Simulation summary

formula & symmetry & system & functional & calculated electronic band gap [eV] & experimental value \\
\hline
vanadium monoselenide & No. 194 & fixed VP cell & PBE & 0.00 & - \\
RhAuPb4 & I422 & +1.6% uniaxial strain along [110] & PBE & 0.00 & - \\
BeHgZn2Te4 & Pm & +1.5% biaxial strain in the (001) plane & PBEsol & 0.78 & - \\
SrSnN$_{2}$ & No. 129 & - & r²SCAN & 0.93 & - \\
cubic tantalum monocarbide & - & uniaxial strain ε = +3% along [001] & r²SCAN & 0.00 & - \\
gamma-Si3N4 & Fd-3m & +2.4% biaxial strain in the (001) plane & r²SCAN & 3.51 & unstrained Si3N4 (Fd-3m): band gap = 5.05 eV \\
PdSeS & No. 14 & - & AM05 & 0.00 & PdSeS (alloy, Pbca): band gap = 0.65 eV \\
NbW$_{2}$MoSe$_{8}$ & No. 44 & (010) in-plane biaxial strain of +2.25% & r²SCAN & 0.00 & - \\